Calculated properties

formula, symmetry, case, experimental value, functional, result
tetragonal ordered Hf0.5Zr0.5O2, #115, "biaxial ε∥ = -0.5%, (110) plane", -, GGA-PBE, volume 11.3 Å^3/atom
CuAl2-type Zr2Ni, -, "biaxial ε∥ = +2%, (001) plane", unstrained Zr2Ni (I4/mcm): volume 18.47 Å³/atom (diffraction), GGA-PBE, volume 18.8 Å^3/atom
monoclinic Na2H2SbCl, #6, -, -, PET-OMat-S (machine-learned potential), volume 23.3 Å^3/atom
PdNi, P-3m1, -, -, GGA-PBE, "near-Fermi-level density of states (DOS, window half-width ≈ 0.2 eV) 1.929 states/eV per atom; mean Fermi speed 2.058 10⁵ m/s; spin polarization near EF -74.33 %; highest spin magnetic moment among all atomic sites 0.830 μB"